an intermetallic WCo5(0001) slab (P63/mmc) was studied in r²SCAN, where its surface energy equals 2.37 J/m2. terbium copper aluminum silicide (Tb3Cu3AlSi2) (Cmc21) was studied in r²SCAN, where its volume equals 19.0 Å³/atom. Within r2SCAN+rVV10, La2ZrTe4Se (Pnma) is found to have a shear modulus of 33 GPa and a Young's modulus of 83 GPa. The neutral point defect Vac_Bi in Bi2SiS4 (Ccce) was studied in r2SCAN+rVV10, where its change of the net moment by a vacancy equals 0.00 μB. Within r2SCAN+U, the neutral point defect Vac_O in beryllium cobalt aluminum oxide (BeCo2Al6O12) (R-3m) (O-rich) is found to have a defect formation energy of 6.69 eV. intermetallic CoPt (P63/mmc) was studied in r²SCAN, where its volume equals 13.4 Å³/atom. In experiments on CoPt (P4/mmm), the volume is 13.34 Å³/atom (diffraction). Within the study of a defect (r2SCAN, against HSE06's band edges), the point defect H_i in silver zinc aluminum selenide (AgZn2AlSe4) (I-4) is found to have a defect's formation energy in mid-gap, under the growth that favours it of 1.69 eV. Within derived from HSE06, and from the study of doping limits (r2SCAN+rVV10, against HSE06's band edges), lithium zinc selenide (Li2ZnSe2) (Pmm2) is found to have a span between the two doping limits of 0.98 eV.